Calculated properties

ordered PbTe0.5S0.5 in Pmmm, no. 47 by HSE06 → calculated band gap 0.7 eV
ordered Hf0.5Ti1.5NbC3 in C2/m, no. 12 by HSE12s → density of states within about 0.4 eV of the Fermi energy 0.218 states/eV per atom
YIrGe in Pnma, (110) surface, 5.4 Å film by r2SCAN+SOC (remark: doubtful: it includes the strain energy of another functional's geometry) → specific surface energy 1.8 J/m2
Ca4AuSnN2 in Amm2, no. 38, (010) face, 8.7 Å thin film by PBEsol → specific surface energy 1.1 J/m2
ordered In0.125Ga0.25Al0.625N in P3m1, no. 156, neutral vacant aluminum site (VAl) (site 5 of 5), 64-atom host supercell by r2SCAN → average outward relaxation of the first-neighbor shell around the defect 0.220 Å, maximum host-atom displacement Δr_max 0.223 Å
LiInW2O8 in C2/c, no. 15, sodium atom occupying a lithium lattice site (NaLi), 1/4 substitution by HSE06 → calculated widest band gap in the vicinity of the Fermi level 4.649 eV, calculated E_gap (HOMO-LUMO) 4.649 eV
W5Ta3Mo in Imm2, no. 44 by r2SCAN → calculated density 17.41 g/cc, average distance from each atom to its closest neighbor 2.743 Å, cell parameter a 3.203 Å, cell length b 9.617 Å, unit-cell edge length c 9.648 Å, mean nearest-neighbour (NN) distance of molybdenum for a coordination number of 8 2.764 Å
TiSiC2 in P-4m2, no. 115 by MACE-MPA-0 (machine-learned potential) → elastic stiffness coefficient c44 79.63 GPa, isotropic Poisson ratio (VRH) 0.340, longitudinal sound velocity vl (polycrystalline) 8.417 km/s, transverse elastic wave velocity in the polycrystal 4.144 km/s, Debye temperature from elastic constants 608.3 K
ordered In0.625Ga0.375 in Fmmm, no. 69 by HISS → calculated band gap 0.0 eV
Ir2Co3 in I4/mmm, no. 139, nickel atom occupying an iridium lattice site (NiIr), 1/10 substitution by MACE-MPA-0 (machine-learned potential) → substitution energy -0.1 eV
AlPSiS in P3m1, no. 156 by r2SCAN+D3(BJ) → electron band mass 0.52 m_e
Sr2SnO4 in P42/ncm, no. 138, rhodium atom occupying a strontium lattice site (RhSr), 1/8 substitution by r2SCAN+D3(BJ)-ATM → calculated widest band gap in the vicinity of the Fermi level 0.815 eV, calculated E_gap (HOMO-LUMO) 0.815 eV [experimental value: undoped Sr2SnO4 (Cmce): optical gap = 4.6 eV (roughly, at an unstated temperature, by optical absorption)]
MgSc2Ge2 in P4/mbm, no. 127, (100) face, 13.9 Å thin film by HSE06 (remark: doubtful: it includes the strain energy of another functional's geometry) → specific surface energy 1.5 J/m2
Cd4AsSe2I in I-4, no. 82 by PET-OMat-S (machine-learned potential) → heat of formation -0.5 eV per atom
YNbN2 in Pnma, no. 62, (010) face, 4.9 Å thin film by vdW-DF3-opt1 → density of states within about 0.2 eV of the Fermi energy 0.602 states/eV per atom
IrAsTe in P21/c, no. 14, (010) face, 12.3 Å thin film by GW (G0W0@r2SCAN) → calculated smallest valence-to-conduction band gap at the same k-point 0.608 eV